{"compound": "Ti-Co-Cu-Al compound Ti4CoCuAl4", "space_group": "P4mm", "system": "superlattice with a 2 + 2 repeat", "method": "r²SCAN", "atomic volume [Å3/atom]": 14.7}
{"compound": "gadolinium nickel germanide (GdNiGe)", "space_group": "P63/mmc", "method": "PBEsol", "atomic volume [Å3/atom]": 18.1}
{"compound": "Pb2SeS", "space_group": "P4/nmm", "system": "2 + 2 superlattice", "method": "HISS", "atomic volume [Å3/atom]": 27.8}
{"compound": "Au3Sn", "space_group": "Imm2", "method": "r²SCAN", "atomic volume [Å3/atom]": 19.5}
{"compound": "Mg-Pd-Pt-Cu compound Mg4PdPtCu6", "space_group": "R-3m", "system": "superlattice with a 2 + 2 repeat", "method": "MACE-MPA-0 (machine-learned potential)", "atomic volume [Å3/atom]": 15.1}
{"compound": "Mo3MnInSnC2", "space_group": "P3m1", "system": "superlattice with a 2 + 2 repeat", "method": "PBEsol", "atomic volume [Å3/atom]": 13.8}
{"compound": "TaNbCr2C2", "space_group": "P3m1", "method": "PET-OMat-S (machine-learned potential)", "atomic volume [Å3/atom]": 12.0}
{"compound": "KBaSb", "space_group": "P63/mmc", "method": "HSEsol", "atomic volume [Å3/atom]": 37.6}
{"compound": "manganese disulfide", "space_group": "P63/mmc", "method": "r²SCAN+D3(BJ)", "remark": "doubtful: it relaxed to a cell whose proportions differ from the given one's by over 8%", "atomic volume [Å3/atom]": 17.8, "measured": "MnS2 (Pa-3): volume = 18.76 Å³/atom (diffraction)"}
{"compound": "Ti3Al", "space_group": "P63/mmc", "method": "PET-OMAD-S (machine-learned potential)", "atomic volume [Å3/atom]": 16.1, "measured": "volume = 16.72 Å³/atom (300 K, diffraction)"}
{"compound": "rutile vanadium dioxide", "method": "MACE-MPA-0 (machine-learned potential)", "atomic volume [Å3/atom]": 10.3, "measured": "volume = 9.77 Å³/atom (diffraction)"}
{"compound": "Mg-V-Ir-Zn compound MgVIrZn", "space_group": "F-43m", "method": "SG4", "atomic volume [Å3/atom]": 14.1}
{"compound": "SmSc2Pd3", "space_group": "P4/mmm", "method": "PBEsol", "atomic volume [Å3/atom]": 18.9}
{"compound": "RbInAsH", "space_group": "P63mc", "method": "PBEsol", "atomic volume [Å3/atom]": 25.6}
{"compound": "manganese nickel selenide (MnNiSe2)", "space_group": "P-4m2", "method": "LDA", "atomic volume [Å3/atom]": 17.2}
{"compound": "CdSiAsP", "space_group": "I212121", "system": "superlattice with a 1 + 1 repeat", "method": "HSE06", "atomic volume [Å3/atom]": 22.5}
{"compound": "ZrSnO4", "space_group": "Cmmm", "system": "1 + 1 superlattice", "method": "rigid-ion Morse (force field)", "atomic volume [Å3/atom]": 12.4}
{"compound": "potassium sodium indium arsenide (KNaIn2As2)", "space_group": "Cm", "system": "superlattice with a 1 + 1 repeat", "method": "HSE06", "atomic volume [Å3/atom]": 29.4}
{"compound": "L12 MnNi3", "space_group": "Pm-3m", "method": "MACE-MPA-0 (machine-learned potential)", "atomic volume [Å3/atom]": 11.4, "measured": "volume = 11.60 Å³/atom (diffraction)"}
{"compound": "Mg-Nd-Co-Cd compound MgNd2CoCd", "space_group": "P4/mmm", "method": "r²SCAN", "remark": "doubtful: the cell isn't fully relaxed", "atomic volume [Å3/atom]": 26.7}
{"compound": "zirconium titanium germanide (ZrTiGe2)", "space_group": "Pmma", "method": "LDA", "atomic volume [Å3/atom]": 16.8}
{"compound": "lithium silver gold phosphide (Li2AgAuP4)", "space_group": "P1", "system": "superlattice with a 1 + 1 repeat", "method": "MACE-MPA-0 (machine-learned potential)", "atomic volume [Å3/atom]": 17.9}
{"compound": "Ti3Pt", "space_group": "Pm-3n", "method": "PBEsol", "atomic volume [Å3/atom]": 15.5, "measured": "volume = 15.91 Å³/atom (diffraction)"}
{"compound": "indium gallium phosphide (InGaP2)", "space_group": "Cmmm", "system": "superlattice with a 3 + 3 repeat", "method": "r²SCAN", "atomic volume [Å3/atom]": 24.1}
{"compound": "Ti-Nb-Cd compound TiNb2Cd", "space_group": "P42/mmc", "method": "r²SCAN+D3(BJ)-ATM", "atomic volume [Å3/atom]": 18.0}
{"compound": "hafnium titanium sulfide (HfTiS4)", "space_group": "P-3m1", "system": "superlattice with a 4 + 4 repeat", "method": "HSE06+D3", "atomic volume [Å3/atom]": 21.1}
{"compound": "In2SeS", "space_group": "P2/m", "system": "1 + 1 superlattice", "method": "vdW-DF3-opt1", "remark": "doubtful: it relaxed to a cell whose proportions differ from the given one's by over 8%", "atomic volume [Å3/atom]": 24.6}
{"compound": "silver scandium sulfide (AgScS2)", "space_group": "I-42d", "method": "r²SCAN", "atomic volume [Å3/atom]": 24.2}
{"compound": "Cs2Al2BiAsH2", "space_group": "P3m1", "system": "2 + 2 superlattice", "method": "TPSS", "atomic volume [Å3/atom]": 27.9}
{"compound": "barium cadmium bismuth hydride (BaCdBiH)", "space_group": "P4/nmm", "method": "PET-OMAD-S (machine-learned potential)", "atomic volume [Å3/atom]": 24.8}
{"compound": "Nb-Fe-Cu compound Nb4FeCu", "space_group": "P4/nbm", "system": "superlattice with a 1 + 1 repeat", "method": "r²SCAN", "atomic volume [Å3/atom]": 15.7}
{"compound": "tin ditelluride", "space_group": "P-3m1", "method": "r²SCAN+D3(BJ)", "atomic volume [Å3/atom]": 30.7}